First-principles data

Calculations on Ti3S5Se (Cm) with rev-vdW-DF2 (remark: doubtful: it includes the strain energy of another functional's geometry) yield a formation energy of -1.46 eV per atom.
Calculations on V4NiGaC2 (P-6m2) with LDA yield a formation energy of -0.48 eV per atom.
Calculations on δ′-Ti2N (I4_1/amd) with RPA@r2SCAN yield a formation energy of -1.29 eV per atom. In experiments on Ti2N (P42/mnm), the formation enthalpy is -397.4 kJ/mol, or -1.373 eV/atom (handbook value quoted as experimental).
Calculations on SrSnS2 (P4/mmm) with SCAN yield a formation energy of -1.43 eV per atom.
Calculations on Mg4CuAg2 (R-3m) with HSE06 (remark: doubtful: it includes the strain energy of another functional's geometry) yield a formation energy of -0.10 eV per atom.
With rVV10, we obtain for ZrTi2SSe5 (Cm) a formation energy of -1.21 eV per atom.
Calculations on NaCaIrH6 (F-43m) with N12 yield a formation energy of -0.41 eV per atom.
Calculations on ZrOsIrAl (F-43m) with PBEsol yield a formation energy of -0.71 eV per atom.
Calculations on HgHfI6 (R-3) with PBEsol yield a formation energy of -0.83 eV per atom.
With HSE06, we obtain for BaSrTiSe4 (P2_1/m) a formation energy of -1.86 eV per atom.
With HSE06, we obtain for ordered Hf0.5Ti0.5Ni2 (F-43m) a formation energy of -0.29 eV per atom.
Calculations on ZnSiO3 (C2/m) with PBEsol yield a formation energy of -2.17 eV per atom. As measured, ZnSiO3 (phase not stated) has a formation enthalpy of -1232 kJ/mol (298 K).
Calculations on ordered LiSr0.5Ca0.5As (P-3m1) with r2SCAN yield a formation energy of -1.22 eV per atom.
Calculations on Pb2SiGe2 (Cm) with PET-OMat-S (machine-learned potential) yield a formation energy of 0.26 eV per atom.
Calculations on AlB3P2Bi2 (Cmm2) with PBEsol yield a formation energy of 0.38 eV per atom.
With vdW-DF3-opt1, we obtain for CuHg2GaTe2SeS (P1) a formation energy of -0.23 eV per atom.
With PBEsol, we obtain for In2Ga2P3Sb (Cmm2) a formation energy of -0.19 eV per atom.
Calculations on SnSe2 (Fd-3m) with LDA yield a formation energy of -0.35 eV per atom. Measurements on SnSe2 (P-3m1) find a formation enthalpy of -124.7 kJ/mol (298 K).
With PBEsol, we obtain for BaFeSeO6 (P312) a formation energy of -1.55 eV per atom.
With r2SCAN, we obtain for BaAu (R-3m) a formation energy of -0.68 eV per atom.
Calculations on Y2CS (P6_3/mmc) with PET-MAD-S 1.6 (machine-learned potential) yield a formation energy of -1.56 eV per atom.
With r2SCAN+D4, we obtain for MgSbSe2Br (C2/m) (remark: doubtful: it includes the strain energy of another functional's geometry) a formation energy of -1.02 eV per atom.
With AM05, we obtain for BaAuSi3 (I4mm) a formation energy of -0.48 eV per atom.
With HSE06, we obtain for PdNiCuGa (I-4m2) a formation energy of -0.43 eV per atom.
Calculations on LuZrTi4Co6 (I4/mmm) with PET-OMat-S (machine-learned potential) yield a formation energy of -0.35 eV per atom.
With WC, we obtain for cubic CdO2 (remark: doubtful: it includes the strain energy of another functional's geometry) a formation energy of -0.55 eV per atom.
With r2SCAN, we obtain for LaMgPd2Zn (I-4m2) a formation energy of -0.68 eV per atom.
Calculations on Na2PtI6 (R-3) with r2SCAN+D3(BJ) yield a formation energy of -1.00 eV per atom.
Calculations on ZrTi2Al4 (I4/mmm) with HSE06 yield a formation energy of -0.49 eV per atom.
Calculations on BaCaPbBi (Pmmm) with PBEsol yield a formation energy of -0.66 eV per atom.
Calculations on La2NiN2 (I4/mmm) with HSE06 yield a formation energy of -1.17 eV per atom.
Calculations on YSc2InN4 (Pmm2) with r2SCAN yield a formation energy of -1.55 eV per atom.